Task: estimate the r²SCAN result for Ti2RuRh (Fm-3m).
Answer: density of states within about 0.2 eV of the Fermi level 0.885 states/eV per atom, mean Fermi velocity 3.341 10⁵ m/s, Drude plasma energy (mean over directions) 4.618 eV and resistivity times mean free path, ρλ (mean over directions) 9.193 10⁻¹⁶ Ω m²

Q: What does r²SCAN give for NbMo2Rh (Ama2)?
A: The density of states within about 0.2 eV of the Fermi level is 1.108 states/eV per atom.

Q: What does HISS give for Fe2CoGe (P4/mmm)?
A: The density of states within about 0.2 eV of the Fermi level is 0.281 states/eV per atom, the spin polarisation near the Fermi level is -19.97 % and the largest spin moment on one atom is 3.272 μB.

Task: estimate the r²SCAN result for SnPbGe3Si3 (Pm) (+1% biaxial strain in the (001) plane).
Answer: density of states within about 0.2 eV of the Fermi level 0.036 states/eV per atom, energy relative to the unstrained cell 2.239 meV/atom and mean in-plane stress, positive in tension 1.413 GPa

Q: What does MS2 give for Ti2TaB6 (P6/mmm)?
A: The density of states within about 0.2 eV of the Fermi level is 0.219 states/eV per atom.

Q: What does rev-vdW-DF2 give for YTiZr (P3m1)?
A: The density of states within about 0.2 eV of the Fermi level is 1.670 states/eV per atom and the mean Fermi velocity is 2.469 10⁵ m/s.

Q: What does MS0 give for CaCuSi3 (I4mm) (on the lattice of CaPtSi3)?
A: The density of states within about 0.2 eV of the Fermi level is 0.192 states/eV per atom.

Q: What does r2SCAN+SOC give for Ti2TaW2N5 (P3m1)?
A: The density of states within about 0.2 eV of the Fermi level is 0.411 states/eV per atom.

Q: What does r2SCAN+SOC give for CsRbAuF6 (Cm) (+3% biaxial strain in the (010) plane, other dimensions held) (remark: doubtful: the average over energy may be far from the value at the Fermi level itself, and can even change the other way)?
A: The density of states within about 0.2 eV of the Fermi level is 0.605 states/eV per atom.

Q: What does HISS give for Ga3B2NAs4 (R3m)?
A: The density of states within about 0.2 eV of the Fermi level is 0.019 states/eV per atom.

Task: estimate the WC result for In5Sn (Cmmm) (remark: doubtful).
Answer: density of states within about 0.2 eV of the Fermi level 0.430 states/eV per atom

Task: estimate the LDA (VWN) result for dizirconium silicide (I4/mcm).
Answer: density of states within about 0.2 eV of the Fermi level 0.518 states/eV per atom

Q: What does rVV10 give for SnSe (Fmm2)?
A: The density of states within about 0.2 eV of the Fermi level is 0.062 states/eV per atom.

Q: What does LAK give for Mo4GaC2As (P-6m2)?
A: The density of states within about 0.2 eV of the Fermi level is 0.581 states/eV per atom.

Q: What does HISS give for Mo3HfCN3 (P4mm)?
A: The density of states within about 0.2 eV of the Fermi level is 0.458 states/eV per atom.

Q: What does BEEF-vdW give for NiNbTe (P3m1)?
A: The density of states within about 0.2 eV of the Fermi level is 0.954 states/eV per atom, the mean Fermi velocity is 2.519 10⁵ m/s, the shear modulus (Hill average) is 28.50 GPa, the Young's modulus (Hill average) is 78.22 GPa, the elastic constant C11 is 180.7 GPa and the elastic constant C12 is 95.03 GPa.

Task: estimate the r²SCAN result for Hf4ZnCu (P4/mmm).
Answer: density of states within about 0.2 eV of the Fermi level 0.603 states/eV per atom, Drude plasma energy (mean over directions) 3.439 eV, Drude plasma energy (in the basal plane) 3.822 eV, Drude plasma energy (along c) 2.502 eV, resistivity times mean free path, ρλ (mean over directions) 17.41 10⁻¹⁶ Ω m² and resistivity times mean free path, ρλ (in the basal plane) 14.23 10⁻¹⁶ Ω m²

Q: What does HSE12 give for LaSc3S4 (Pm-3m)?
A: The density of states within about 0.2 eV of the Fermi level is 0.434 states/eV per atom.

Task: estimate the N12-SX result for YPt4Ag (F-43m).
Answer: density of states within about 0.2 eV of the Fermi level 0.493 states/eV per atom

Task: estimate the optB88-vdW result for VW (Fd-3m).
Answer: density of states within about 0.2 eV of the Fermi level 0.891 states/eV per atom and mean Fermi velocity 5.223 10⁵ m/s

Task: estimate the HSE06 result for WNi4Al3 (I4/mmm).
Answer: density of states within about 0.2 eV of the Fermi level 0.325 states/eV per atom

Task: estimate the GGA-PBEsol result for AuPt (Pmmn).
Answer: density of states within about 0.2 eV of the Fermi level 1.009 states/eV per atom and mean Fermi velocity 3.502 10⁵ m/s

Q: What does mTASK give for Ba2Pt2SnSbGe4 (Amm2)?
A: The density of states within about 0.2 eV of the Fermi level is 0.312 states/eV per atom.

Task: estimate the HSE06 result for Ru2Cu (P63/mmc).
Answer: density of states within about 0.2 eV of the Fermi level 0.871 states/eV per atom

Q: What does rev-vdW-DF2 give for Rh4GaAl3 (P4/mmm)?
A: The density of states within about 0.2 eV of the Fermi level is 0.325 states/eV per atom.

Task: estimate the r²SCAN result for C54 titanium disilicide (+1.2% uniaxial strain along [100]).
Answer: density of states within about 0.2 eV of the Fermi level 0.343 states/eV per atom, energy relative to the unstrained cell 2.021 meV/atom and uniaxial stress, positive in tension 3.632 GPa

Q: What does r2SCAN+SOC give for Pt2AgCu5 (I4/mmm)?
A: The density of states within about 0.2 eV of the Fermi level is 0.364 states/eV per atom.

Task: estimate the HSE06 result for NaIr3B (P6/mmm).
Answer: density of states within about 0.2 eV of the Fermi level 0.611 states/eV per atom

Q: What does r²SCAN give for Pd4AuIn (C2/m)?
A: The density of states within about 0.2 eV of the Fermi level is 0.404 states/eV per atom.

Q: What does HSE06 give for Ti2VMoC4 (P2/m)?
A: The density of states within about 0.2 eV of the Fermi level is 0.310 states/eV per atom.

Task: estimate the r²SCAN result for D022-Mn3Ga (-2% uniaxial strain along [001]).
Answer: density of states within about 0.2 eV of the Fermi level 0.524 states/eV per atom, mean Fermi velocity 3.251 10⁵ m/s, spin polarisation near the Fermi level -67.28 %, largest spin moment on one atom 3.741 μB, energy relative to the unstrained cell 1.983 meV/atom and uniaxial stress, positive in tension -2.364 GPa
When unstrained Mn3Ga (I4/mmm) is measured, the ordered moment is 2 μB (powder, for Mn, neutron diffraction).

Task: estimate the GGA-PBEsol result for CaMgIn (P4/nmm) (at 2 GPa) (remark: doubtful).
Answer: density of states within about 0.2 eV of the Fermi level 0.393 states/eV per atom